Crystal  Space group  Case  Method  Remark  Result  experiment
orthorhombic YCu3Ga2  Cmmm  -  OFR2  -  heat of formation -0.4 eV per atom  -
orthorhombic SiC  Imm2  at 5 GPa  vdW-DF2  -  V/N 11 Å³/atom  SiC (R3m) at ambient pressure: volume = 10.35 Å³/atom (diffraction)
monoclinic CdZn2HgSeTe3  Cm  +2% biaxial strain in the (001) plane, other dimensions held  hybrid DFT (HSE06)  -  calculated energy band gap 1.0 eV  -
MgAcSiBr  R-3m  -  r2SCAN+D3(BJ)  -  V/N 30 Å³/atom  -
tetragonal Ag3CoAl4  P4/mmm  -  LDA (VWN)  -  density of states N(E) averaged over approximately E_F ± 0.2 eV 0.431 states/eV per atom; spin polarization near E_F -13.28 %; largest single-site spin moment (m_max) 0.343 μB  -
tetragonal AgFeSb  P4/nmm  -  DFT (PBEsol)  -  heat of formation 0.1 eV per atom  -
orthorhombic Pt2CuAl  Pmmm  -  DFT (PBEsol)  -  ν_H 0.331; v_L (polycrystal) 4.760 km/s; speed of sound (shear waves, polycrystal) 2.392 km/s; Debye temperature from elastic constants 334.5 K  -
tetragonal Cd2GeSiP4  I-4  -  DFT (PBEsol)  -  C33 103.3 GPa; C44 51.67 GPa; ν_H 0.287; v_L (polycrystal) 5.461 km/s; speed of sound (shear waves, polycrystal) 2.982 km/s; Debye temperature from elastic constants 356.1 K  -
rhombohedral SrMg2Pt  R3m  -  hybrid DFT (HSE06)  -  density of states N(E) averaged over approximately E_F ± 0.2 eV 0.464 states/eV per atom; mean carrier speed at the Fermi energy 6.890 10⁵ m/s  -
tetragonal TaAu3  P4/nmm  -  hybrid DFT (HSE06)  -  density of states N(E) averaged over approximately E_F ± 0.2 eV 0.474 states/eV per atom  -
tetragonal Rb2TlPO4  I-42m  -  SevenNet-l3i5+D3(BJ) (machine-learned potential)  -  lowest zone-centre optic mode frequency (negative when imaginary) -60.92 cm^-1  -
K4Br2IClF4  Amm2  -  DFT (PBEsol)  -  bulk modulus K 20 GPa  -
orthorhombic AsPO4  Cmcm  -  DFT (r2SCAN)  without LO-TO splitting  top zone-centre optical mode 1089 cm^-1  -
rhombohedral Ca2Mg3Cu  R-3m  -  PET-OMAD-S (machine-learned potential)  -  heat of formation -0.1 eV per atom  -
Cd5SSe4  R3m  -  SCAN  -  calculated minimum direct band gap 0.936 eV  -
rhombohedral AgYSSe  R3m  -  DFT (PBEsol)  -  C13 54.62 GPa; C33 83.74 GPa; C44 9.48 GPa; ν_H 0.379; v_L (polycrystal) 4.090 km/s; speed of sound (shear waves, polycrystal) 1.808 km/s  -